{"compound": "ScSiSe3", "space_group": "P-31m", "method": "r2SCAN+rVV10", "formation energy per atom [eV/atom]": -1.2}
{"compound": "Sc2SeS", "space_group": "#194", "method": "DFT (r2SCAN)", "formation energy per atom [eV/atom]": -1.9}
{"compound": "Cu4Ge2HI4Br", "space_group": "#164", "method": "HSE06+D3", "formation energy per atom [eV/atom]": -0.2}
{"compound": "PdPtZn2", "space_group": "#123", "method": "DFT (r2SCAN)", "formation energy per atom [eV/atom]": -0.6}
{"compound": "BSb3N", "space_group": "#3", "method": "DFT (r2SCAN)", "formation energy per atom [eV/atom]": -0.5}
{"compound": "B4 MgS", "method": "HSEsol", "formation energy per atom [eV/atom]": -1.6, "lab value": "MgS (niningerite, Fm-3m): formation enthalpy -345.7 kJ/mol (298.15 K)"}
{"compound": "GeB4O7", "space_group": "Pmn21", "method": "hybrid DFT (HSE06)", "formation energy per atom [eV/atom]": -2.2}
{"compound": "Mg4PdCu", "space_group": "I422", "method": "DFT (r2SCAN)", "formation energy per atom [eV/atom]": -0.3}
{"compound": "ThPo4Te", "space_group": "#63", "method": "r2SCAN+D4", "formation energy per atom [eV/atom]": -0.6}
{"compound": "Ba(IO3)2", "space_group": "#5", "method": "r2SCAN+rVV10", "formation energy per atom [eV/atom]": -1.1, "lab value": "Ba(IO3)2 (C2/c): formation enthalpy -997.5 kJ/mol (298 K)"}
{"compound": "Ba4Pb4Ti3Nb4O24", "space_group": "#8", "method": "hybrid DFT (HSE06)", "formation energy per atom [eV/atom]": -2.6}
{"compound": "BeTe", "space_group": "#160", "method": "DFT (r2SCAN)", "formation energy per atom [eV/atom]": -0.5}
{"compound": "RhIr3S6", "space_group": "#146", "method": "hybrid DFT (HSE06)", "formation energy per atom [eV/atom]": -0.6}
{"compound": "MgMnPt2O6", "space_group": "#146", "method": "r2SCAN+U", "formation energy per atom [eV/atom]": -1.5}
{"compound": "Hf2Pt2InSb", "space_group": "#122", "method": "r2SCAN+rVV10", "formation energy per atom [eV/atom]": -1.0}
{"compound": "AlWO4", "space_group": "#12", "method": "DFT (r2SCAN)", "formation energy per atom [eV/atom]": -2.7}
{"compound": "Bi2Te3", "space_group": "P-3m1", "method": "vdW-DF-cx", "formation energy per atom [eV/atom]": -0.2, "lab value": "Bi2Te3 (R-3m): formation enthalpy -79.21 kJ/mol (powder, 298 K, EMF of concentration cells)"}
{"compound": "LaAuSc2Te6", "space_group": "#36", "method": "DFT (r2SCAN)", "formation energy per atom [eV/atom]": -1.1}
{"compound": "B1 InP", "method": "DFT (r2SCAN)", "formation energy per atom [eV/atom]": -0.1, "lab value": "InP (F-43m): formation enthalpy -88.7 kJ/mol (298 K)"}
{"compound": "Ca5Sm2Ir", "space_group": "#166", "method": "DFT (r2SCAN)", "formation energy per atom [eV/atom]": -0.2}
{"compound": "VW2Se2S2", "space_group": "#2", "method": "r2SCAN+rVV10", "formation energy per atom [eV/atom]": -0.7}
{"compound": "Ti2Nb3Co4CuGe5", "space_group": "#5", "method": "DFT (r2SCAN)", "formation energy per atom [eV/atom]": -0.5}
{"compound": "Ti9Ge5Si2", "space_group": "#121", "method": "DFT (PBEsol)", "formation energy per atom [eV/atom]": -0.7}
{"compound": "Be2B2O5", "space_group": "#9", "method": "DFT (r2SCAN)", "formation energy per atom [eV/atom]": -2.7}
{"compound": "V6Pd2Au7N3", "space_group": "#164", "method": "DFT (r2SCAN)", "formation energy per atom [eV/atom]": -0.5}
{"compound": "Ti2V2W3Zn", "space_group": "P4mm", "method": "DFT (r2SCAN)", "formation energy per atom [eV/atom]": -0.1}
{"compound": "AlBO3", "space_group": "#15", "method": "DFT (r2SCAN)", "formation energy per atom [eV/atom]": -2.9}
{"compound": "LiAu2Tl", "space_group": "Pmma", "method": "DFT (r2SCAN)", "formation energy per atom [eV/atom]": -0.2}
{"compound": "MgZn2BeS4", "space_group": "#121", "method": "r2SCANh", "formation energy per atom [eV/atom]": -1.2}
{"compound": "VFeCoBe", "space_group": "#216", "method": "DFT (r2SCAN)", "formation energy per atom [eV/atom]": -0.2}
{"compound": "SmGaSb2", "space_group": "#20", "method": "DFT (r2SCAN)", "formation energy per atom [eV/atom]": -0.8}
{"compound": "Pb6UO12", "space_group": "#146", "method": "DFT (r2SCAN)", "formation energy per atom [eV/atom]": -1.5}